When Sr2ScAlO6 [Fm-3m, no. 225] is calculated with OFR2, the formation energy is -2.82 eV/atom. When MgPt6Sn [P4/mmm] is calculated with OFR2, the density of states within about 0.2 eV of the Fermi energy is 0.683 states/eV per atom. We ran PBEsol on PdAu2Sn4 [R-3m, no. 166] and found that its formation energy is -0.27 eV/atom. When tetragonal SrTiO3 [I4/mcm] (+1.2% shear strain between [110] and [001]) is calculated with HSE06, the calculated Eg (direct) is 3.376 eV, the energy difference ΔE with respect to the unstrained lattice is 0.634 meV/atom and the τ is 1.412 GPa. Measurements on unstrained SrTiO3 (perovskite, I4/mcm) find a band gap of 3.26 eV (single crystal, 3 K, optical absorption). We ran HSE06+D3 on HCl [Cmc2_1, no. 36] (at a pressure of 1 GPa) (remark: without LO-TO splitting) and found that its top zone-centre optical mode is 2733 cm^-1. As measured, HCl (Cmc21) at ambient pressure has a highest zone-centre phonon of 2748 cm⁻¹ (77 K, vibrational spectroscopy). We ran PBEsol on ScGeSb [P4/nmm] and found that its formation energy is -0.58 eV/atom. When In3Sc2Au2Zn [P-4m2, no. 115] is calculated with BLYP, the density of states within about 0.2 eV of the Fermi energy is 0.434 states/eV per atom. When ordered AlSb0.25As0.75 [P2_1, no. 4] is calculated with HSE06 (remark: without LO-TO splitting), the top zone-centre optical mode is 355 cm^-1. We ran r2SCAN on ScTiNi4Al2 [P4/mmm, no. 123] and found that its intrinsic resistivity at 300 K is 26.8 uOhm cm. We ran PBEsol on WNi2Al3 [P4/mmm, no. 123] and found that its bulk modulus is 187 GPa. We ran PBEsol on ordered Ba0.5Sr0.5Al2S2Se2 [C222, no. 21] (at a pressure of 6 GPa) and found that its calculated Eg (direct) is 3.112 eV. When SrGe2Cl6 [C2/m, no. 12] is calculated with LDA, the calculated band gap is 2.66 eV. When Ir4NiPd3Si4 [I-42m] is calculated with PBEsol, the formation energy is -0.42 eV/atom. We ran PBEsol on Ti3Mg2 [R-3m, no. 166] and found that its calculated band gap is 0.00 eV. We ran r2SCAN on ThTlInF6 [P-6] (+1.5% biaxial strain in the (0001) plane) and found that its cell parameter a is 6.956 angstrom, its unit cell dimension c is 3.813 angstrom, its ρ is 6.913 g cm⁻³, its average nearest-neighbour interatomic distance is 2.454 angstrom, its minimum first-shell coordination distance d_min of In is 2.767 angstrom and its longest In bond length in the first coordination shell is 3.045 angstrom. We ran PBEsol on MoWO5 [Amm2, no. 38] and found that its elastic Debye temperature θD is 526.7 K. We ran PBEsol on In2Al5As4Sb3 [R3m, no. 160] (lattice parameters set to Ga2Al5As4Sb3 values) (remark: without LO-TO splitting) and found that its top zone-centre optical mode is 388 cm^-1. When Pd [Fm-3m] is calculated with r2SCAN, the λep is 0.384 and the electronic mean free path ℓ at 300 K is 7.739 nm. We ran LDA on NbRu2In [R-3m, no. 166] (lattice parameters set to CrRu2In values) and found that its calculated band gap is 0.00 eV. When Ca2La2O2S3 [C2/m, no. 12] is calculated with LDA (remark: doubtful), the hole effective mass (harmonic mean over directions) is 0.923 m_e. When CsSiO6I [P312, no. 149] is calculated with HSE06, the min. optical phonon freq. at Γ (imag. as negative) is 52.26 cm^-1. We ran HSE06 on TiRhAg2 [I4/mmm] (at 3 GPa) (remark: without LO-TO splitting) and found that its top zone-centre optical mode is 241 cm^-1. When LaBiO2S [P2_1/m, no. 11] is calculated with MACE-MPA-0 (machine-learned potential), the bulk modulus is 56 GPa. When NH4I [Imm2, no. 44] is calculated with r2SCAN+D3(BJ)-ATM, the calculated Eg (direct) is 4.368 eV.